Calculated properties

crystal	space group	case	experiment	method	volume [Å³/atom]
Cu₃S₂	R32	-	-	DFT-LDA	14
zinc-blende MgSe	-	(001)-plane biaxial strain: +2.4%	-	WC	27
KAuS₂	P4/mbm	-	-	SCAN	25
Ca₂SeS₂	C2/m	-	-	r2SCAN meta-GGA	24
Sr₂CuO₄	I4/mmm	-	-	HSE06 hybrid DFT	13
Cu3Au-type Mn₃Ge	-	(001)-plane biaxial strain: -1%	-	PET-OMat-S (machine-learned potential)	12
LaPtPb3	I4mm	-	-	PET-OMAD-S (machine-learned potential)	28
AgO	P42/mmc	-	AgO (C2/c): volume = 13.31 Å³/atom (diffraction)	HSE06 hybrid DFT	15
Mg₅HgS₂Se₂Te₂	P1	-	-	PET-OMAD-S (machine-learned potential)	27
VIrCo	P6₃/mmc	(0001)-plane biaxial strain: -1.5%	-	MACE-MPA-0 (machine-learned potential)	12
Pb₃S₂Te	P3̄m1	-	-	DFT (PBEsol)	28
CsLiTeBr₅Cl	P1	-	-	DFT-LDA	34
B2 NiMn	Pm-3m	+0.8% uniaxial strain along [110]	unstrained NiMn (Pm-3m): volume = 13.23 Å³/atom (diffraction)	DFT-LDA	11
SrSnV₂O₈	P3̄m1	(112̄0)-plane biaxial strain: -1.5%	-	r2SCAN meta-GGA	15
NbWCr₂	Fm3̄m	-	-	DFT (PBEsol)	14
Rh2CuGe	Fm-3m	-	-	SCAN	13